{"compound": "ordered PI3.5Cl2.5O3", "space_group": "P1, #1", "method": "HSE06 hybrid DFT", "calculated lowest direct bandgap [eV]": 2.45}
{"compound": "LuO(SeH)", "space_group": "P4/nmm, #129", "method": "r2SCAN+rVV10", "calculated lowest direct bandgap [eV]": 2.75}
{"compound": "LiScTiO4", "space_group": "C2", "method": "r2SCANh", "calculated lowest direct bandgap [eV]": 4.78, "ρ_calc [g/cm3]": 3.60}
{"compound": "Bi2CuO2I3", "space_group": "C2221, #20", "method": "HSE06 hybrid DFT", "calculated lowest direct bandgap [eV]": 0.47}
{"compound": "Cs2NbOCl5", "space_group": "I4mm, #107", "method": "r2SCANh", "calculated lowest direct bandgap [eV]": 3.29, "ρ_calc [g/cm3]": 3.34, "decomposition energy (negative if stable) [meV per atom]": -26}
{"compound": "Cs3SbO3", "space_group": "P213, #198", "method": "r2SCAN+rVV10", "calculated lowest direct bandgap [eV]": 3.59}
{"compound": "Cs2NiAs2", "space_group": "Cmcm, #63", "method": "r2SCANh", "calculated lowest direct bandgap [eV]": 1.56, "ρ_calc [g/cm3]": 4.88}
{"compound": "Na2AuBi", "space_group": "Cmcm, #63", "method": "HSE06 hybrid DFT", "calculated lowest direct bandgap [eV]": 0.69}
{"compound": "Rb3PdF5", "space_group": "P4/mbm, #127", "method": "HSE06 hybrid DFT", "calculated lowest direct bandgap [eV]": 4.73}
{"compound": "Cs2CaMgCl6", "space_group": "Fm-3m, #225", "method": "HSE06 hybrid DFT", "calculated lowest direct bandgap [eV]": 6.84}
{"compound": "TlBi(SeO3)2", "space_group": "P-3m1, #164", "method": "HSE06 hybrid DFT", "calculated lowest direct bandgap [eV]": 3.05}
{"compound": "LiBa4AsSe3", "space_group": "P3m1, #156", "method": "HSE06 hybrid DFT", "calculated lowest direct bandgap [eV]": 2.19}
{"compound": "Ba2NBr", "space_group": "P-3m1, #164", "method": "r2SCAN+rVV10", "calculated lowest direct bandgap [eV]": 1.67}
{"compound": "CBTSe", "space_group": "Ama2, #40", "experimental value": "band gap 1.8 eV", "method": "HSE06 hybrid DFT", "calculated lowest direct bandgap [eV]": 1.54}
{"compound": "Ra2SrBi2", "space_group": "P-3m1", "method": "HSE06 hybrid DFT", "calculated lowest direct bandgap [eV]": 0.35}
{"compound": "demicheleite-(Cl) (bismuth sulfochloride)", "experimental value": "band gap 1.89 eV (experimental value quoted from Springer Materials)", "method": "HSE06 hybrid DFT", "calculated lowest direct bandgap [eV]": 2.64}
{"compound": "LiMgP", "space_group": "P4/nmm", "method": "HSE06 hybrid DFT", "calculated lowest direct bandgap [eV]": 2.37, "ρ_calc [g/cm3]": 1.89}
{"compound": "BeHBr", "space_group": "P21/c, #14", "method": "r2SCAN+rVV10", "calculated lowest direct bandgap [eV]": 5.31}
{"compound": "RbTl2SbF6", "space_group": "P1", "method": "r2SCAN+rVV10", "calculated lowest direct bandgap [eV]": 3.92}
{"compound": "Na2MgIn2S5", "space_group": "R3m", "method": "HSE06 hybrid DFT", "calculated lowest direct bandgap [eV]": 1.50}
{"compound": "AgNiF4", "space_group": "P21/c", "method": "HSE06 hybrid DFT", "calculated lowest direct bandgap [eV]": 2.45, "ρ_calc [g/cm3]": 5.26}
{"compound": "Li2FeCrO4", "space_group": "P2/c, #13", "method": "GGA-PBE", "calculated lowest direct bandgap [eV]": 0.45}
{"compound": "KLaNbMoO6", "space_group": "C2/c, #15", "method": "r2SCAN meta-GGA", "calculated lowest direct bandgap [eV]": 0.83}
{"compound": "YSiTe3", "space_group": "P21/c, #14", "method": "HSE06 hybrid DFT", "calculated lowest direct bandgap [eV]": 2.02}